Computed values

| crystal | space group | functional | result | experimental value |
|---|---|---|---|---|
| BPdPt2 | Imma | r2SCAN | colour parameter L* 79; color coordinate a* 0.00; b* (CIELAB color) 8; C*_ab 8 | - |
| S4Ta2Ti | C2/m | r2SCAN | Ti 3d partial density of states at the Fermi level per eV per Ti atom 1.10; Ta 5d partial density of states at the Fermi level per eV per Ta atom 0.72; S 3p partial density of states at the Fermi level per eV per S atom 0.078 | - |
| Bi3Ga3Y10 | P-62m | r2SCAN | number of interstitial electrons per formula unit 0.28 | - |
| Ir2HfSi | Cmcm | r2SCAN | incompressibility 255 GPa | - |
| Y6In5Ga | Cmmm | r2SCAN | maximum ρλ over the transport axes 24.5 ×10⁻¹⁶ Ω m² | - |
| CdF8Hg2Li | P-1 | r2SCAN | heat of formation -1.93 eV atom⁻¹ | - |
| FePO4 | I-4 | HSE06 | magnitude of the largest Fe magnetic moment within atomic spheres 3.90 μ_B; magnitude of the largest O magnetic moment within atomic spheres 0.11 μ_B | FePO4 (Pnma): ordered moment 4.15 μB (for Fe, at 2 K, by neutron diffraction, on a powder) |
| K2LiCoF6 | Immm | r2SCAN+U | E above hull 0.0 meV/atom; D_calc 3.42 g/cm3 | - |